Simulation summary

strontium carbonate (space group Imm2) by WC => atomic volume 13.5 Å3/atom [observed: SrCO3 (Pnma): volume 12.76 Å³/atom (diffraction)]
titanium monosilicide (space group P63/mmc) by PET-OMAD-S (machine-learned potential) => atomic volume 14.6 Å3/atom
ordered Sn0.375Ge0.625 (space group I-42m) by r2SCAN => atomic volume 22.1 Å3/atom
ordered Sn0.25Si0.75 (space group P-4m2), uniaxial strain ε = -3% along [100] by PBEsol => atomic volume 22.8 Å3/atom
Ag2CuSnTe4 (space group I-42m) by SevenNet-l3i5 (machine-learned potential) => atomic volume 32.0 Å3/atom
ordered Ga0.25Al0.75P0.75As0.25 (space group Pmm2) by PBEsol => atomic volume 21.0 Å3/atom
La2ScGa2 (space group Immm) by HSE06 => atomic volume 27.3 Å3/atom
Pb5Sn3 (space group P-43m) by HSE06 => atomic volume 39.2 Å3/atom
NNd3Sr (space group Pm-3m) by PBEsol => atomic volume 26.2 Å3/atom
hexagonal Ga2S3 (space group P61), +1% biaxial strain in the (0001) plane by MACE-MPA-0 (machine-learned potential) => atomic volume 23.4 Å3/atom [observed: unstrained Ga2S3 (Cc): volume 21.34 Å³/atom (294 K, diffraction)]
Ga3Ru2 (space group I4/mmm), uniaxial strain ε = +0.75% along [100] by PBEsol => atomic volume 13.7 Å3/atom
In4NiPd (space group P4/mmm) by HSE06 => atomic volume 20.7 Å3/atom
Ca2Se5Si (space group Cm) by optB88-vdW => atomic volume 26.8 Å3/atom
NiP3Si2 (space group Imm2), uniaxial strain ε = +1% along [100] by r2SCAN => atomic volume 17.2 Å3/atom
hafnium disulfide (space group R-3m) by rev-vdW-DF2 => atomic volume 22.7 Å3/atom
Mg2OS (space group Pmmn), +0.8% biaxial strain parallel to (001) by r2SCAN+D3(BJ) => atomic volume 13.7 Å3/atom
BiLuO2S (space group P3m1) by r2SCAN => atomic volume 17.0 Å3/atom
molybdenum mononitride (space group P63/mmc) by HSE12 => atomic volume 9.7 Å3/atom [observed: MoN (P63mc): volume 10.01 Å³/atom (diffraction)]
Al9Ni2Sr (space group P6/mmm) by rMS-RPBEl => atomic volume 17.9 Å3/atom
Mo5Ru3 (space group P4/mmm) by PBEsol => atomic volume 14.8 Å3/atom
zinc silicate (space group I-42m), 6 GPa by r2SCAN => atomic volume 11.7 Å3/atom [observed: Zn2SiO4 (R-3) at ambient pressure: volume 12.46 Å³/atom (diffraction)]
tetrapalladium sulfide (space group P-421c), uniaxial strain ε = +1.2% along [100] by PBEsol => atomic volume 14.5 Å3/atom
Y2Ni2Ga (space group Immm), -0.75% biaxial strain in the (001) plane by r2SCAN => atomic volume 18.3 Å3/atom
cadmium metaborate (space group Cccm) by r2SCAN+D3(BJ) => atomic volume 9.3 Å3/atom